First-principles data

Crystal & Symmetry & System & experiment & Method & Cell volume per atom [Å³ per atom] \\
\hline
VMoF6 & P4/mmm & P4/mmm order with 67% unlike pairs & - & DFT-PBEsol & 15.6 \\
tetragonal SrLa$_{2}$Te$_{2}$F$_{4}$ & I4/mmm, No. 139 & uniaxial strain ε = +2% along [001] & - & DFT-r2SCAN & 21.4 \\
anti-CdI2-type Ti$_{2}$O & - & uniaxial strain ε = +0.5% along [0001] & - & GFN1-xTB (tight binding) & 12.6 \\
tetragonal Ru$_{2}$CuNiAl$_{4}$ & P4mm, No. 99 & - & - & MACE-MPA-0 (machine-learned potential) & 13.1 \\
monoclinic Sr$_{2}$CaBr$_{6}$ & C2/m, No. 12 & - & - & PBEsol+D3(BJ) & 31.6 \\
Ti4NbMo5 & P4/mmm & - & - & DFT-r2SCAN & 15.9 \\
tetragonal Ir$_{2}$NiRhAl$_{2}$ & P4mm, No. 99 & at 5 GPa & - & DFT-r2SCAN & 12.9 \\
Ba$_{2}$GdSbO$_{6}$ double perovskite & - & - & - & DFT-r2SCAN & 15.3 \\
cubic MnRh$_{2}$Ga & Fm$\bar{3}$m, No. 225 & - & - & DFT-r2SCAN & 13.7 \\
NbWCo10 & P312 & - & - & optPBE-vdW & 11.7 \\
Y2Pt4ZnGa3 & P-4m2 & -1.2% uniaxial strain along [110] & - & DFT-r2SCAN & 18.1 \\
HfTi3CN2 & P1 & -2.4% uniaxial strain along [100] & - & DFT-PBEsol & 11.3 \\
rhombohedral Ti$_{2}$RuAl$_{2}$ & R3m, No. 160 & - & - & DFT-PBEsol & 15.6 \\
TiAl3-type Pd$_{3}$In & - & biaxially strained by -1% in the (001) plane & - & MS-B86bl & 15.8 \\
triclinic C$_{5}$H$_{3}$IN$_{2}$O$_{2}$ & P1, No. 1 & at 4 GPa & - & DFT (LDA) & 9.9 \\
triclinic C$_{10}$H$_{6}$N$_{2}$O$_{4}$ & P$\bar{1}$, No. 2 & at 1.5 GPa & C10H6N2O4 (P-1) at ambient pressure: volume = 10.78 Å³/atom (diffraction) & HSE06+D3(BJ) & 9.3 \\